Calculated properties

Crystal	Space group	System	Method	Remark	Result	observed
TaNi5	Cmmm	-	PBEsol	-	lowest Γ-point phonon frequency excluding acoustic modes (imaginary reported as negative) 151.6 cm⁻¹	-
MoP	#194	-	PBEsol	-	mean density of states in a window of roughly ±0.2 eV centred on E_F 0.432 states/eV per atom	-
Ti3HfCu2	P4/mmm	on the lattice of Sc3HfCu2	optPBE-vdW	-	mean density of states in a window of roughly ±0.2 eV centred on E_F 1.307 states/eV per atom; spin polarization near the Fermi level 0.96 %; largest single-site spin moment (m_max) 0.822 μ_B	-
Al2Ru	#62	-	PBEsol	-	speed of sound (shear waves, polycrystal) 3.766 km/s; Debye temperature derived from elastic moduli 520.9 K	Al2Ru (orthorhombic TiSi2 type, Fddd): Debye temperature 520 K (ceramic, from elastic constants, ultrasonic pulse echo)
AlGa4NSb4	#160	-	HISS	-	atomic volume 25 Å3/atom	-
ZnHg2S3	Cc	-	Stillinger-Weber (force field)	without LO-TO splitting	highest-frequency Γ mode without LO–TO splitting 434 cm⁻¹	-
TiNb	Imma	-	PET-OMat-S (machine-learned potential)	-	atomic volume 18 Å3/atom	-
CuRhS2	P-3m1	-	PET-OMat-S (machine-learned potential)	-	atomic volume 15 Å3/atom	-
ZnNiTe	#129	-	HISS	without LO-TO splitting	highest-frequency Γ mode without LO–TO splitting 197 cm⁻¹	-
Pd6Ag2B	Fm-3m	-	PET-MAD-S 1.6 (machine-learned potential)	-	atomic volume 15 Å3/atom	-
Al3In2P2Sb3	#160	under 1 GPa pressure	r²SCAN	-	cell parameter a 4.256 Å; lattice constant c 52.36 Å; mass density 4.475 g/cm^3; mean NN distance 2.558 Å; minimum first-shell distance around Sb 2.625 Å; maximum distance from Sb to its first-shell neighbors 2.790 Å	-
wurtzite BP	P63mc	+0.5% biaxial strain in the (10-10) plane	r²SCAN	-	lattice constant c 5.316 Å; mass density 2.954 g/cm^3; mean NN distance 1.959 Å; minimum first-shell distance around B 1.959 Å; maximum distance from B to its first-shell neighbors 1.989 Å; out-of-plane strain ε_⊥ for the (10-10) orientation -0.086 %	unstrained BP (cubic, F-43m): density 2.97 g/cm³ (theoretical density)
Hf3Mn2In	Cmmm	-	optPBE-vdW	-	Debye temperature derived from elastic moduli 277.3 K	-
Ba2ZnCd	P4/mmm	-	PBEsol	-	atomic volume 34 Å3/atom	-
SnFeCo2	#123	-	HSE06	-	theoretical bandgap 0.0 eV	-
PoSe2	C2/m	-	r2SCAN+D3(BJ)	-	Γ-point frequency of the computational cell's topmost phonon branch 209.4 cm⁻¹	-